Calculations on LiPd2In4 intermetallic (space group P4/mmm, #123) with r2SCAN meta-GGA yield a V/N of 19 Å³/atom.

With r2SCAN meta-GGA, we obtain for B1 YN a V/N of 15 Å³/atom. Measurements on it find a volume of 14.65 Å³/atom (diffraction).

Calculations on half-Heusler HfPdSn (space group F-43m, #216) with r2SCAN meta-GGA yield a V/N of 21 Å³/atom. Experiment gives it a volume of 20.83 Å³/atom (diffraction).

Calculations on AgGa3As2Te2 (space group P-4m2, #115) with r2SCAN+rVV10 yield a V/N of 26 Å³/atom.

Calculations on Ba3Ca3Sb2N2 (space group P6_3/mmc, #194) with r2SCAN+rVV10 yield a V/N of 27 Å³/atom.

Calculations on the dysprosium nickel technetium oxide Dy2NiTcO6 (space group P2_1/c, #14) with r2SCAN+U yield a V/N of 11 Å³/atom.

Calculations on the calcium lanthanum telluride Ca4LaTe5 (space group I4/mmm, #139) with r2SCAN+rVV10 yield a V/N of 32 Å³/atom.

Calculations on Fe3B2 (space group P4/mbm) with r2SCAN meta-GGA yield a V/N of 9 Å³/atom.

Calculations on Hf2AsTe2 (space group R-3m, #166) with r2SCAN meta-GGA yield a V/N of 27 Å³/atom.

Calculations on ScMg2Sn (space group P4/mmm) with r2SCAN+rVV10 yield a V/N of 21 Å³/atom.

With r2SCAN meta-GGA, we obtain for the potassium zinc sulfide K2Zn3S4 (space group Ibam, #72) a V/N of 23 Å³/atom.

Calculations on the tantalum selenide TaSe (space group R-3m, #166) with r2SCAN+rVV10 yield a V/N of 21 Å³/atom.

With r2SCAN meta-GGA, we obtain for HgZn3O4 (space group Pmn21) a V/N of 13 Å³/atom.

Calculations on TaMo2 intermetallic (space group I4/mmm, #139) with r2SCAN meta-GGA yield a V/N of 16 Å³/atom.

Calculations on Cs2Ti2O5 (space group C2/m) with r2SCAN meta-GGA yield a V/N of 18 Å³/atom.

Calculations on TbPdCu4 intermetallic (space group P-6m2, #187) with r2SCAN meta-GGA yield a V/N of 15 Å³/atom.

Calculations on Li2PbGeS4 (space group I-42m, #121) with r2SCAN meta-GGA yield a V/N of 21 Å³/atom.

Calculations on the copper aluminum telluride CuAl5Te8 (space group P-42m, #111) with r2SCAN+rVV10 yield a V/N of 30 Å³/atom.

Calculations on Cs3BAsP (space group Cc, #9) with r2SCAN meta-GGA yield a V/N of 39 Å³/atom.

With r2SCAN meta-GGA, we obtain for Sr2Sn intermetallic (space group Pnma, #62) a V/N of 38 Å³/atom. Measurements on it find a volume of 37.95 Å³/atom (diffraction).

Calculations on the titanium indium aluminum nitride Ti4InAlN2 (space group Pmma, #51) with r2SCAN meta-GGA yield a V/N of 14 Å³/atom.

With r2SCAN meta-GGA, we obtain for Hf3Mn2Ga6 (space group Pmmn) a V/N of 16 Å³/atom. As measured, it has a volume of 16.38 Å³/atom (diffraction).

Calculations on double perovskite Sr2CuTeO6 with r2SCAN+U yield a V/N of 13 Å³/atom. Experiment gives it a volume of 12.49 Å³/atom (diffraction).

Calculations on the strontium zinc oxide SrZn2O3 (space group Cmc2_1, #36) with DFT (PBEsol) yield a V/N of 14 Å³/atom.

With r2SCAN+rVV10, we obtain for CdVO3Cl (space group Pnma, #62) a V/N of 16 Å³/atom.

Calculations on Bi4Ge3O12 (space group I-43d) with r2SCAN meta-GGA yield a V/N of 15 Å³/atom. In experiments on it, the volume is 15.22 Å³/atom (diffraction).

With r2SCAN meta-GGA, we obtain for Ag2CdGeO4 (space group Pmn2_1, #31) a V/N of 15 Å³/atom.

Calculations on orthorhombic perovskite LaTmO3 with r2SCAN meta-GGA yield a V/N of 15 Å³/atom.

Calculations on the yttrium selenide Y2Se (space group R-3m, #166) with r2SCAN meta-GGA yield a V/N of 28 Å³/atom.

With r2SCAN meta-GGA, we obtain for the hafnium niobium phosphide HfNbP (space group P-62m, #189) a V/N of 17 Å³/atom.

Calculations on the lithium lanthanum selenide LiLaSe2 (space group R-3m, #166) with r2SCAN meta-GGA yield a V/N of 26 Å³/atom.

Calculations on Hf5Sn2 intermetallic (space group Cmcm, #63) with r2SCAN+rVV10 yield a V/N of 22 Å³/atom.